Calculated properties

Compound, Symmetry, System, Theory, V/N [Å3/atom], experiment
SnAuLi2, F-43m, at 8 GPa, PBEsol, 15, SnAuLi2 (F-43m) at ambient pressure: volume 16.68 Å³/atom (diffraction)
wurtzite GaP, P63mc, -, GFN1-xTB (tight binding), 23, GaP (F-43m): volume 20.24 Å³/atom (diffraction)
RuO2, P42/mnm, at 6 GPa, GFN1-xTB (tight binding), 10, RuO2 (P42/mnm) at ambient pressure: volume 10.45 Å³/atom (diffraction)
half-Heusler NiTiGe, -, -, LDA, 14, -